{"formula": "demicheleite-(Cl) (bismuth sulfide chloride)", "xc": "r2SCAN meta-GGA", "V/N [Å³/atom]": 27.0, "measured": "volume = 25.33 Å³/atom (diffraction)"}
{"formula": "rhombohedral nickel subsulphide (Ni₃S₂)", "sg": "R32, #155", "xc": "AM05", "V/N [Å³/atom]": 12.8, "measured": "volume = 13.50 Å³/atom (diffraction)"}
{"formula": "orthorhombic yttrium trifluoride", "sg": "Pnma, #62", "xc": "vdW-DF3-opt2", "V/N [Å³/atom]": 12.0, "measured": "volume = 11.96 Å³/atom (diffraction)"}
{"formula": "tetragonal barium manganese arsenide (BaMn₂As₂)", "sg": "I4/mmm, #139", "xc": "DFT (PBE)", "V/N [Å³/atom]": 22.4}
{"formula": "HgIn2Te4", "sg": "I-42m", "xc": "optB86b-vdW", "V/N [Å³/atom]": 35.2, "measured": "HgIn2Te4 (I-4): volume = 33.81 Å³/atom (diffraction)"}
{"formula": "Li2ZrF6", "sg": "P-31m", "xc": "DFT (PBEsol)", "V/N [Å³/atom]": 11.1, "measured": "volume = 11.12 Å³/atom (diffraction)"}
{"formula": "monoclinic lead(II) metasilicate (PbSiO₃)", "sg": "P2/c, #13", "xc": "DFT (PBEsol)", "V/N [Å³/atom]": 14.9, "measured": "volume = 14.93 Å³/atom (diffraction)"}
{"formula": "scheelite-type potassium metaperiodate", "xc": "DFT (PBE)", "V/N [Å³/atom]": 18.7, "measured": "volume = 17.49 Å³/atom (diffraction)"}
{"formula": "Er", "sg": "P63/mmc", "xc": "AM05", "V/N [Å³/atom]": 29.5, "measured": "volume = 30.64 Å³/atom (diffraction)"}
{"formula": "monoclinic potassium lead chloride (KPb₂Cl₅)", "sg": "P2₁/c, #14", "xc": "AM05", "remark": "it relaxed far from the starting structure", "V/N [Å³/atom]": 28.1, "measured": "volume = 27.44 Å³/atom (diffraction)"}
{"formula": "ZrIrSn", "sg": "P-62c", "xc": "vdW-DF-cx", "V/N [Å³/atom]": 18.9, "measured": "ZrIrSn (P-62m): volume = 18.88 Å³/atom (diffraction)"}
{"formula": "Tl", "sg": "P63/mmc", "xc": "OFR2", "V/N [Å³/atom]": 28.9, "measured": "volume = 28.57 Å³/atom (297 K, diffraction)"}